When tetragonal NiInCl3 [P4/mbm] is calculated with r2SCAN+U+rVV10, the net moment is 0.00 μB per atom.

We ran HSE on rhombohedral La2TiVO6 [R-3] and found that its net moment is 0.00 μB per atom.

We ran r2SCAN+rVV10 on K2P4S11 [P1] and found that its net moment is 0.00 μB per atom.

When Fr2NaSbCl6 [R-3m] is calculated with HSEsol, the net moment is 0.00 μB per atom.

When orthorhombic HfIrGe [Pnma] is calculated with r²SCAN, the net moment is 0.00 μB per atom.

We ran r2SCAN+rVV10 on trigonal InBr [P-3m1] and found that its net moment is 0.00 μB per atom.

We ran HSE on triclinic CsTl2GaF6 [P-1] and found that its net moment is 0.00 μB per atom.

When monoclinic Mn2Fe3VO8 [Cm] is calculated with r2SCAN+U, the net moment is 0.21 μB per atom.

Experimentally, URhGe2 (Immm) has a saturation moment per atom of 0.192 μB (single crystal, 2 K, SQUID magnetometry). When orthorhombic URhGe2 [Immm] is calculated with r²SCAN, the net moment is 0.00 μB per atom.

When trigonal Zn3In2S6 [P3m1] is calculated with r2SCAN+rVV10, the net moment is 0.00 μB per atom.

When AcBC2N2 [P-1] is calculated with r²SCAN, the net moment is 0.00 μB per atom.

We ran r²SCAN on CoNiBe4 [P4/mmm] (remark: the magnetic order is undecided) and found that its net moment is 0.03 μB per atom.

We ran r²SCAN on SrZn2F2 [P-3m1] and found that its net moment is 0.00 μB per atom.

We ran r²SCAN on tetragonal Li5CSe2 [I4/m] and found that its net moment is 0.00 μB per atom.

We ran r²SCAN on AgCuF3 [I4/mcm] and found that its net moment is 0.20 μB per atom.

When Li4Ni3W2O11 [P1] is calculated with r2SCAN+U (remark: the magnetic order is undecided), the net moment is 0.10 μB per atom.

We ran r²SCAN on cubic CrSbS [P213] and found that its net moment is 1.00 μB per atom.

We ran r²SCAN on LiTm2Mg2Re [P4/mmm] (remark: 4f moments left out) and found that its net moment is 0.00 μB per atom.

We ran r2SCAN+U on triclinic SnVO(PO4) [P-1] (remark: the magnetic order is undecided) and found that its net moment is 0.00 μB per atom.

When monoclinic CuBS3 [P21/c] is calculated with r²SCAN, the net moment is 0.00 μB per atom.

When hexagonal SrGe2 [P6/mmm] is calculated with r²SCAN, the net moment is 0.00 μB per atom.

When orthorhombic Na2CuAlAs2 [Pccm] is calculated with r²SCAN, the net moment is 0.00 μB per atom.

We ran GGA-PBE on orthorhombic RhPd7Se [Amm2] and found that its net moment is 0.00 μB per atom.

When orthorhombic PdIBr [Pmn21] is calculated with HSEsol, the net moment is 0.00 μB per atom.